DFT results

ZrGeHf2O8 (P3, trigonal), at 8 GPa
functional: r2SCAN
volume: 19.3 Å³ per atom

VCoSi (F-43m, cubic)
functional: WC
volume: 12.9 Å³ per atom
experiment: VCoSi (Pnma): volume 12.23 Å³/atom (293 K, diffraction)

Ti3NiSi4 (Pm, monoclinic)
functional: PBE
volume: 14.3 Å³ per atom

FePt2Ni (P4/mmm, tetragonal)
functional: PBE
remark: not the ground state
volume: 13.8 Å³ per atom